Calculated properties

1. Ti3Ni4Sb4 (space group I-42m): DFT (r2SCAN) volume 18.2 Å³ per atom
2. tetragonal Bi5Ba4Te3 (space group P4/mmm, #123): DFT (r2SCAN) volume 38.1 Å³ per atom
3. rhombohedral antimony arsenide (space group R3m, #160): r2SCAN+rVV10 volume 25.9 Å³ per atom [expt.: SbAs (R-3m): volume = 25.35 Å³/atom (diffraction)]
4. monoclinic ZnSiSbAs (space group Cc, #9): hybrid DFT (HSE06) volume 24.5 Å³ per atom
5. demicheleite-(Cl) (BiSCl) (space group Pnma): r2SCAN+rVV10 volume 25.7 Å³ per atom [expt.: volume = 25.79 Å³/atom (diffraction)]
6. rhombohedral Mg4Na3RbF12 (space group R3, #146): DFT (r2SCAN) volume 11.9 Å³ per atom
7. BaSi2 (space group P6/mmm): r2SCAN+rVV10 volume 24.9 Å³ per atom [expt.: volume = 26.87 Å³/atom (diffraction)]
8. monoclinic Na3BP2 (space group C2/m, #12): r2SCAN+rVV10 volume 21.6 Å³ per atom [expt.: Na3BP2 (P21/c): volume = 23.12 Å³/atom (diffraction)]
9. rhombohedral YAgS2 (space group R-3m, #166): DFT (r2SCAN) volume 21.4 Å³ per atom
10. Ca2C6Te (space group P-3m1): DFT-PBE volume 14.9 Å³ per atom
11. Bi4Te2S (space group R-3m): rev-vdW-DF2 volume 32.3 Å³ per atom
12. monoclinic CsGeI2Br (space group Cm, #8): r2SCAN+rVV10 volume 39.6 Å³ per atom
13. cubic LiNaO (space group P213, #198): vdW-DF3-opt2 volume 11.5 Å³ per atom
14. hexagonal lutetium tribromide (space group P63/mmc, #194): HSE06+D3 volume 35.2 Å³ per atom
15. orthorhombic SnYbSb (space group Cmcm, #63): BEEF-vdW volume 27.5 Å³ per atom
16. HfTi2Ta2Sb (space group P4/mmm): DFT (r2SCAN) volume 18.7 Å³ per atom
17. Th2(CN2)N2 (space group Cmce): DFT (r2SCAN) volume 14.7 Å³ per atom
18. cubic beryllium monoxide (space group Fm-3m, #225): hybrid DFT (HSE06) volume 5.9 Å³ per atom [expt.: BeO (P63mc): volume = 6.90 Å³/atom (diffraction)]
19. monoclinic ScAgF6 (space group P21/c, #14): DFT (r2SCAN) volume 14.8 Å³ per atom
20. In(SH)S (space group R3m): DFT (r2SCAN) volume 21.2 Å³ per atom
21. cubic Pt6IrMg (space group Fm-3m, #225): DFT (r2SCAN) volume 15.0 Å³ per atom
22. rhombohedral nitronium hexafluorobromate (space group R-3, #148): r2SCAN+D4 volume 13.3 Å³ per atom
23. CsNbF6 (space group R-3): DFT (r2SCAN) volume 18.1 Å³ per atom [expt.: volume = 18.22 Å³/atom (diffraction)]
24. monoclinic KSbS2 (space group C2/c, #15): DFT (r2SCAN) volume 29.8 Å³ per atom